First-principles data

Within DFT-r2SCAN, Sc4InN5 [I4/mmm, tetragonal] is found to have an energy of formation of -1.74 eV per atom.
Within r2SCAN+rVV10+SOC, a two-dimensional (2D) nanosheet of NbW2S4Se2 [Cm, monoclinic] (N = 2 layers) is found to have a density of states within about 0.2 eV of the Fermi level of 0.323 states/eV per atom.
Measurements on GaS (3-layer polytype, R-3m) find a band gap of 2.55 eV (film, room-temperature photoluminescence). Within DFT (LDA), a sheet of GaS [R-3m] (3 layers) is found to have a computed smallest direct gap of 1.644 eV.
As measured, In5P3As2 (alloy, F-43m) has a band gap of 0.93 eV (film, 4 K, photoluminescence). The (11-20) facet of In5P3As2 [R3m, rhombohedral] (6.4 Å thick) was studied in DFT-PBE, where its computed smallest direct gap equals 0.892 eV.